Volume: calculated and measured

### (NH4)2PaF7 (P21/c)
| source | value | notes |
|---|---|---|
| r2SCAN+rVV10 | 8.98 Å³/atom | calculated |
| measured | 9.22 Å³/atom | 100 K, diffraction |

### Pd2B (Pnnm)
| source | value | notes |
|---|---|---|
| GGA-PBE | 12.91 Å³/atom | calculated |
| HSE | 12.56 Å³/atom | calculated |
| PET-OMat-S (machine-learned potential) | 12.95 Å³/atom | calculated |
| r²SCAN | 12.69 Å³/atom | calculated |
| GGA-PBEsol | 12.41 Å³/atom | calculated |
| measured | 12.47 Å³/atom | diffraction |

### C6H8AgIN2 (P-1)
| source | value | notes |
|---|---|---|
| r2SCAN+rVV10 | 11.47 Å³/atom | calculated |
| measured | 12.27 Å³/atom | 293 K, diffraction |

### thiospinel CuIr2S4 (Fd-3m)
| source | value | notes |
|---|---|---|
| SevenNet-0 (machine-learned potential) | 17.54 Å³/atom | calculated |
| DFT-LDA | 16.47 Å³/atom | calculated |
| r²SCAN | 17.1 Å³/atom | calculated |
| PET-OMAD-S (machine-learned potential) | 16.7 Å³/atom | calculated |
| GGA-PBE | 17.48 Å³/atom | calculated |
| measured | 17.05 Å³/atom | 295 K, diffraction |

### C6H4BClF3NO2 (C2/c)
| source | value | notes |
|---|---|---|
| rVV10 | 11.54 Å³/atom | calculated |
| r2SCAN+D3(BJ)-ATM | 11.8 Å³/atom | calculated |
| r2SCAN+D3(BJ) | 11.64 Å³/atom | calculated |
| HSE06+D3 | 12.09 Å³/atom | calculated |
| r2SCAN+rVV10 | 11.29 Å³/atom | calculated |
| measured | 12.17 Å³/atom | 120 K, diffraction |

### K3In2As3 (Cmce)
| source | value | notes |
|---|---|---|
| r2SCAN+rVV10 | 30.83 Å³/atom | calculated |
| measured | 31.15 Å³/atom | diffraction |

### Gd(SO4)(OH) (P21/c)
| source | value | notes |
|---|---|---|
| r²SCAN | 10.97 Å³/atom | calculated |
| measured | 10.84 Å³/atom | 100 K, diffraction |

### TiBr3 (P-1)
| source | value | notes |
|---|---|---|
| GGA-PBE | 32.8 Å³/atom | calculated |
| r2SCAN+U+rVV10 | 28.65 Å³/atom | calculated |
| PBE+D3(BJ) | 26.55 Å³/atom | calculated |
| r2SCAN+rVV10 | 28.05 Å³/atom | calculated |
| measured | 27.89 Å³/atom | diffraction |